Simulation summary

Task: estimate the PET-OMat-S (machine-learned potential) result for rock-salt YbSe.
Answer: volume 22.6 Å³ per atom
Experiment gives it a volume of 22.67 Å³/atom (diffraction).

Task: estimate the rev-vdW-DF2 result for Cr$_{2}$OSBr$_{2}$ (space group Pmm2).
Answer: volume 20.2 Å³ per atom

Task: estimate the PW91 result for SiGe (space group P3m1).
Answer: volume 22.1 Å³ per atom

Task: estimate the GGA-PBEsol result for La2FeTiS6 (space group Fm-3m).
Answer: volume 18.7 Å³ per atom

Q: What does GGA-PBEsol give for rhombohedral AgTaO$_{3}$ (space group R3c)?
A: The volume is 12.0 Å³ per atom.
Measurements on it find a volume of 12.10 Å³/atom (diffraction).

Q: What does PET-OMat-S (machine-learned potential) give for Sn3SiO8 (space group P2) (+1% uniaxial strain along [100])?
A: The volume is 11.2 Å³ per atom.

Task: estimate the RPBE result for galena (PbS) (space group Fm$\bar{3}$m).
Answer: volume 28.1 Å³ per atom
Measurements on PbS (Fm-3m) find a volume of 26.15 Å³/atom (diffraction).

Task: estimate the GGA-PBEsol result for Rb$_{2}$SBr$_{3}$I$_{3}$ (space group R3m).
Answer: volume 34.4 Å³ per atom